DFT results

When BaYbSi4N7 (space group P63mc, #186) is calculated with r²SCAN, the average volume per atom is 11.9 Å³ per atom.

When SrLaAl3O7 (space group Cmm2, #35) is calculated with r²SCAN, the average volume per atom is 13.6 Å³ per atom.

We ran r²SCAN on bridgmanite (MgSiO3) and found that its average volume per atom is 8.1 Å³ per atom. Experiment gives MgSiO3 (Pnma) a volume of 8.14 Å³/atom (298 K, diffraction).

When La5V3O7S6 (space group Pmmn) is calculated with r²SCAN, the average volume per atom is 16.7 Å³ per atom.

We ran r²SCAN on Ag2GeTeO6 (space group R3) and found that its average volume per atom is 12.9 Å³ per atom.

When NdS2 (space group P21/c, #14) is calculated with r²SCAN, the average volume per atom is 22.2 Å³ per atom. In the lab, NdS2 (P4/nmm) shows a volume of 21.65 Å³/atom (diffraction).

When Co2AlO4 (space group Imma, #74) is calculated with r2SCAN+U, the average volume per atom is 9.5 Å³ per atom.

When AgNi(SO4)2 (space group C2/m, #12) is calculated with r2SCAN+U, the average volume per atom is 12.0 Å³ per atom.

We ran r2SCAN+U on β-NiUO4 and found that its average volume per atom is 12.1 Å³ per atom.

We ran r²SCAN on Ag2P2O7 (space group C2/m, #12) and found that its average volume per atom is 12.7 Å³ per atom.

When NaSr3Be3(BO3)3F4 (space group R3m, #160) is calculated with r²SCAN, the average volume per atom is 11.6 Å³ per atom. Experimentally, NaSr3Be3(BO3)3F4 (R3m) has a volume of 11.38 Å³/atom (93 K, diffraction).

We ran r²SCAN on SrCa2F6 (space group I4/mmm, #139) and found that its average volume per atom is 14.3 Å³ per atom.

When Nb5S4 (space group I4/m, #87) is calculated with r²SCAN, the average volume per atom is 17.3 Å³ per atom.

We ran r2SCAN+rVV10 on Bi4Se5S (space group C2/m) and found that its average volume per atom is 29.7 Å³ per atom.

We ran r²SCAN on Ba2La(CO3)3F (space group P21/m) and found that its average volume per atom is 13.7 Å³ per atom. Experimentally, it has a volume of 13.68 Å³/atom (diffraction).

We ran r²SCAN on cubic AgNbO3 and found that its average volume per atom is 12.4 Å³ per atom. In the lab, AgNbO3 (Pbcm) shows a volume of 12.15 Å³/atom (292 K, diffraction).

When NaH6TeO6F (space group R3, #146) is calculated with r2SCAN+rVV10, the average volume per atom is 9.1 Å³ per atom.

We ran r²SCAN on Mg2Ni3P (space group R-3m, #166) and found that its average volume per atom is 12.6 Å³ per atom.

We ran r²SCAN on SrCeN2 (space group R-3m) and found that its average volume per atom is 17.1 Å³ per atom. In the lab, it shows a volume of 17.00 Å³/atom (diffraction).

We ran r²SCAN on Cu2ZnIn2S5 (space group Cm) and found that its average volume per atom is 20.9 Å³ per atom.

We ran r2SCAN+U on Sr2MnHfO6 (space group I4/m) and found that its average volume per atom is 12.3 Å³ per atom.

When Ca6Co3ScO12 (space group C2, #5) is calculated with r2SCAN+U, the average volume per atom is 11.3 Å³ per atom.

When YbOBr (space group P4/nmm, #129) is calculated with r2SCAN+rVV10, the average volume per atom is 19.5 Å³ per atom. When it is measured, the volume is 19.84 Å³/atom (diffraction).

When NH4B3O5 (space group C2/c, #15) is calculated with r²SCAN, the average volume per atom is 7.5 Å³ per atom.